DFT results

With MGGAC, we obtain for Nb4O5 (space group P42/nmc) (biaxial ε∥ = -1.2%, (100) plane) a DOS within ~0.4 eV of EF of 0.254 states/eV per atom.

With rSCAN, we obtain for Ga3B3As4Bi2 (space group P3m1) (lattice parameters set to Ga3B3As4Sb2 values) a DOS within ~0.4 eV of EF of 0.137 states/eV per atom.

With DFT-LDA, we obtain for NbCo2Ag (space group Pm-3m) a DOS within ~0.4 eV of EF of 0.846 states/eV per atom.

Calculations on LaRu4Sb12 (space group Im-3) (+0.75% uniaxial strain along [001]) with GGA-PBEsol yield a DOS within ~0.4 eV of EF of 0.511 states/eV per atom, a strain energy of 0.752 meV/atom and a uniaxial stress σ (positive in tension) of 1.390 GPa.

With DFT-LDA, we obtain for mu-Ni7Ta6 a DOS within ~0.4 eV of EF of 1.019 states/eV per atom.

With GGA-PBEsol, we obtain for Hf6CrOsRu4 (space group Immm) a DOS within ~0.4 eV of EF of 0.539 states/eV per atom, a spin polarisation of the electronic states near the Fermi level of -37.08 % and a largest atomic spin magnetic moment of 1.007 Bohr magnetons.

With HLE17, we obtain for ZnCo3Ti2 (space group P-3m1) a DOS within ~0.4 eV of EF of 0.901 states/eV per atom.

Calculations on WCuSe4 (space group P2/c) with LDA+U yield a DOS within ~0.4 eV of EF of 0.523 states/eV per atom.

With vdW-DF3-opt1, we obtain for Mo6HfP4 (space group P-6m2) a DOS within ~0.4 eV of EF of 0.675 states/eV per atom.

With TM, we obtain for NiCoFe2B4 (space group Cm) a DOS within ~0.4 eV of EF of 0.426 states/eV per atom, a spin polarisation of the electronic states near the Fermi level of -7.79 % and a largest atomic spin magnetic moment of 1.054 Bohr magnetons.

Calculations on RhW5Ti6 (space group Immm) with HSE yield a DOS within ~0.4 eV of EF of 0.957 states/eV per atom.

With r²SCAN, we obtain for RuInO3 (space group Pnma) (lattice parameters set to YRuO3 values) a DOS within ~0.4 eV of EF of 0.280 states/eV per atom, a spin polarisation of the electronic states near the Fermi level of -76.73 % and a largest atomic spin magnetic moment of 0.810 Bohr magnetons.

Calculations on Ir10VTa (space group Imm2) with SG4 yield a DOS within ~0.4 eV of EF of 0.858 states/eV per atom.

With SOGGA, we obtain for AgAlSe2 (silver aluminium diselenide) (space group Amm2) a DOS within ~0.4 eV of EF of 0.174 states/eV per atom.

When Fe3Pb4O8Cl (P4/mmm) at ambient pressure is measured, the ordered moment is 3.94 μB (for Fe, 10 K, neutron powder diffraction). Calculations on Fe3Pb4O8Cl (space group P4/mmm) (at 3 gigapascals) with mBEEF yield a DOS within ~0.4 eV of EF of 0.176 states/eV per atom, a spin polarisation of the electronic states near the Fermi level of -70.33 % and a largest atomic spin magnetic moment of 4.104 Bohr magnetons.

Calculations on ZrTaCSn (space group P3m1) (P3m1 site ordering, fraction of unlike pairs = 33%) with LAK yield a DOS within ~0.4 eV of EF of 0.451 states/eV per atom.